crystal & space group & case & method & result & measured \\
\hline
zircon-type TbCrO₄ & - & - & r2SCAN+U & lowest optical phonon frequency at Γ 87 cm⁻¹ & - \\
GaCrTeO₆ & No. 102 & temperature: 300, mass of: Te, mass: 179.0 & Boltzmann equation in r2SCAN+U, with Te's mass set to 179 & mean phonon Γ/ω at 300 K (r2SCAN+U BTE, atomic mass of one species altered) 0.79 %; coherence fraction κ_C/κ_L at 300 K (r2SCAN+U, BTE, one element's mass changed) 1.15 %; 4ph share of the total scattering rate of heat-carrying phonons at 300 K (r2SCAN+U phonon BTE, mass substitution on one element) 2.6 %; Λ_50 at 300 K (phonon BTE, r2SCAN+U, mass of one element changed) 111.3 nm & - \\
Pr₄GaGe₃ & No. 25 & - & r²SCAN & spectral bandwidth of optical hyperbolicity 0.04 eV; CIELAB chroma 1; CIE L* 72; a* (redness/greenness) -1; b* (yellowness/blueness) -1; minimum ħω_p over polarizations 1.66 eV & - \\
Hg₃GeO₄ & No. 1 & - & HSE06, on the structure from r2SCAN+rVV10 & ε_∞ (HSE06) 4.80 & - \\
Mg₂NCl & No. 166 & - & r²SCAN & mean atomic volume 13.9 Å3/atom & - \\
Ti₅As₃ & No. 62 & - & r²SCAN & bulk modulus K 144 GPa & - \\
orthorhombic SiAs₂ & - & - & rev-vdW-DF2 & mean atomic volume 23.2 Å3/atom & SiAs2 (Pa-3): volume 18.21 Å³/atom (diffraction) \\
bunsenite (NiO) & - & - & r2SCAN+U & mean atomic volume 9.2 Å3/atom & volume 9.11 Å³/atom (diffraction) \\
NdIr₃B₂ & No. 191 & - & r²SCAN & inverse absorption coefficient α⁻¹ at 30.4 nm from time-dependent density functional theory 15.1 nm; inverse absorption coefficient α⁻¹ at 58.4 nm from time-dependent density functional theory 5.6 nm; TDDFT reflectance at 30.4 nm 2.14 %; TDDFT reflectance at 58.4 nm 19.4 % & - \\
Ag₂HgSiSe₄ (001) surface & No. 121 & - & r²SCAN & ionization energy 5.08 eV & - \\
Lu₃In₅O₁₂ & No. 230 & - & r²SCAN & mean atomic volume 13.4 Å3/atom & - \\
CaGa₁₀O₁₆ & No. 160 & temperature: 300, mass of: Ca, mass: 24.3 & Boltzmann equation in r2SCAN, with Ca's mass set to 24.3 & average lattice thermal conductivity at 300 K (BTE, r2SCAN) with the atomic mass of one element changed 4.68 W/(m·K); largest eigenvalue of κ_lat (r2SCAN, phonon BTE, T = 300 K, one element's mass altered) 5.78 W/(m·K); r2SCAN BTE phonon thermal conductivity κ_ph in the direction of poorest heat conduction at 300 K, with one element assigned a different mass 4.14 W/(m·K); κ_L,max/κ_L,min at 300 K (r²SCAN, BTE, mass of one element modified) 1.40; κ_lat (avg., isotopically pure, 300 K, r2SCAN-BTE, mass of one element modified) 4.70 W/(m·K); average frequency-normalised phonon broadening at 300 K from Boltzmann transport in r2SCAN with a modified mass for one element 2.70 % & - \\
ordered Ga₀.₇₅Al₀.₂₅P & No. 121 & - & TASK & TASK-calculated energy separation between the lowest direct gap and the fundamental gap 0.12 eV & - \\
HoCu₂In & No. 225 & - & Meep, on r2SCAN+rVV10 & WGP ER (λ = 365 nm) 27.1 dB; wire-grid transmission for the passed polarisation at 365 nm 65 % & - \\
ZnBe₃Se₄ & No. 160 & temperature: 300, mass of: Se, mass: 32.1 & Boltzmann equation in r2SCAN, with Se's mass set to 32.1 & wave-like tunneling fraction of the lattice thermal conductivity at 300 K from the Boltzmann transport equation in r2SCAN with the mass of one element altered 1.03 %; four-phonon contribution to the total scattering rate of heat-carrying phonons at 300 K with one element's mass modified (BTE, r2SCAN) 6.8 %; Λ_50 at 300 K (phonon BTE, r2SCAN, mass of one element changed) 95.4 nm; r2SCAN phonon thermal conductivity in the a direction at 300 K from Boltzmann transport theory with one element's mass artificially altered 32.18 W/(m·K); b-direction κ_ph at 300 K from the Peierls–Boltzmann equation at the r²SCAN level, with one element assigned a different atomic mass 32.18 W/(m·K); phonon thermal conductivity in the c direction at 300 K from the BTE with r2SCAN force constants and one element assigned a different mass 15.61 W/(m·K) & - \\
Co₅SiB₂ & No. 140 & - & GGA-PBEsol & shear modulus of elasticity 91 GPa; elastic modulus 240 GPa & - \\